Task: estimate the EAM (force field) result for the Co-Pt-Ni compound CoPt₁₂Ni₃ [P4/mmm, #123].
Answer: volume 14 Å³ per atom

Q: What does rev-vdW-DF2 give for NaSr2Pb2B3N6 [Fmmm]?
A: The volume is 16 Å³ per atom.

Task: estimate the PBE+U result for the barium manganese oxide BaMn₃O₆ [C2/m, #12].
Answer: volume 12 Å³ per atom

Q: What does r2SCAN meta-GGA give for BAlN₂ [Pca2₁, #29]?
A: The volume is 8 Å³ per atom.

Q: What does r2SCAN meta-GGA give for Ir3CuAl4 [I4/mmm] (I4/mmm order with 50% unlike pairs)?
A: The volume is 13 Å³ per atom.

Task: estimate the r²SCAN+D3(BJ) result for C20H13Br2Sb [P-1].
Answer: volume 12 Å³ per atom

Task: estimate the CHGNet 0.3.0 (machine-learned potential) result for the erbium silver telluride ErAgTe₂ [P-42₁m, #113] (remark: doubtful: it relaxed to a cell whose proportions differ from the given one's by over 8%).
Answer: volume 30 Å³ per atom

Task: estimate the rev-vdW-DF2 result for SnCdSSe [Pm, #6].
Answer: volume 24 Å³ per atom

Q: What does PET-MAD-S 1.6 (machine-learned potential) give for the Au-Ag-Sn compound Au₂AgSn₄ [R-3m, #166] (P = 4.5 GPa)?
A: The volume is 23 Å³ per atom.

Task: estimate the PET-OMat-S (machine-learned potential) result for Fe₂S₃N [Cc, #9].
Answer: volume 12 Å³ per atom

Task: estimate the MACE-MPA-0 (machine-learned potential) result for Mo2IrCo [P4/mmm].
Answer: volume 14 Å³ per atom

Q: What does rVV10 give for the cobalt gallium selenide Co₂Ga₂Se₅ [P-3m1, #164]?
A: The volume is 21 Å³ per atom.

Q: What does DFT (PBEsol) give for InS [I4/mmm] (at 1 GPa)?
A: The volume is 21 Å³ per atom.
Experimentally, InS (Pnnm) at ambient pressure has a volume of 23.29 Å³/atom (diffraction).

Task: estimate the rev-vdW-DF2 result for the titanium rhenium sulfide TiReS₄ [P-3m1, #164].
Answer: volume 18 Å³ per atom

Q: What does SCAN+rVV10 give for Ba2TiSnO6 [P4/mmm] (P4/mmm order with 33% unlike pairs)?
A: The volume is 13 Å³ per atom.

Task: estimate the r2SCAN meta-GGA result for the tantalum iron phosphide Ta₆FeP₂ [P-62m, #189].
Answer: volume 16 Å³ per atom